DFT results

formula; symmetry; system; experiment; method; remark; calculated direct band gap [eV]
monoclinic Zn2ZrTiO6; #12; -2% biaxial strain in the (001) plane; -; HSEsol; -; 4.008
cubic perovskite strontium titanate; -; -; smallest direct gap 3.75 eV (cubic perovskite); HSEsol; -; 3.576
Ga3P2As; P3m1; -; -; GGA-PBE; -; 0.939
cubic perovskite AgMgF3; #221; -; -; PBE+D3(BJ); -; 2.688
hexagonal lanthanum chloride; #176; on the lattice of LaBr3; LaCl3 (hexagonal, P63/m): band gap 7.0 eV (single crystal, Ce-doped); r²SCAN; -; 3.900
rock-salt CaO; Fm-3m; +3% biaxial strain in the (001) plane; unstrained CaO (NaCl structure, Fm-3m): smallest direct gap 6.88 eV (2 K, at X); GW (G₀W₀@PBEsol); -; 5.769
orthorhombic ZrGe2SiO8; #65; -1.6% biaxial strain in the (001) plane; -; revPBE; -; 1.587
Sn2SeTe; P21/m; -; -; HSE; -; 1.002
tetragonal BaTiO3; P4mm; +1.2% uniaxial strain along [110]; unstrained BaTiO3 (tetragonal, P4mm): smallest direct gap 3.13 eV (single crystal, 298 K, from k^2 extrapolation, optical absorption edge); HSEsol; -; 3.495
BiSbTe3; R3m; +1.5% shear strain between [11-20] and [1-100]; -; DFT-LDA; doubtful: the gap is so narrow that the bands may be crossed or inverted; 0.041
α-germanium telluride; #160; +0.8% biaxial strain in the (0001) plane; -; GLLB-SC; -; 0.859
GeSi3O8; Cmmm; +1.12% shear strain between [010] and [001]; -; HSE06@PBE; -; 5.926
orthorhombic In2Ga4AlAs7; #44; -; -; GGA-PBEsol; -; 0.222
Mo2Se3Te; P3m1; -; Mo2Se3Te (alloy, P63/mmc): optical gap 1.42 eV (1 layer, photoluminescence peak); WC; -; 1.113
tetragonal BaSrF4; #129; -0.5% biaxial strain in the (001) plane; -; HSE06@PBE; -; 8.992
trigonal HfZrS4; #156; -; -; GW (G₀W₀@PBE); -; 2.611
monoclinic WMo3O12; #6; +1% biaxial strain in the (001) plane; -; PBE0; -; 4.490
monoclinic Ga4Al2P5Sb; #6; on the lattice of Ga4Al2As5Sb; -; HSE; -; 0.984
FeSi-type RuSi; P213; -3% uniaxial strain along [111]; unstrained RuSi (P213): band gap 0.26 eV (electrical transport); HSE06@PBE; doubtful: the step to a band edge, which was taken from another method's bands, may not hold here; 0.349
monoclinic La2ScLuO6; #6; +1% uniaxial strain along [001]; -; HSE; -; 5.281
AlN; F-43m; -; AlN (F-43m): smallest direct gap 5.93 eV (film, spectroscopic ellipsometry); DFT-LDA; -; 4.614
beta-MoSi2; P6222; -; -; r2SCAN0; -; 1.960
monoclinic Li7TaAs4; #15; -; -; GGA-PBE; -; 1.801
TiO2; P42/nmc; -; TiO2 (anatase, I41/amd): smallest direct gap 3.5 eV; AM05; -; 2.450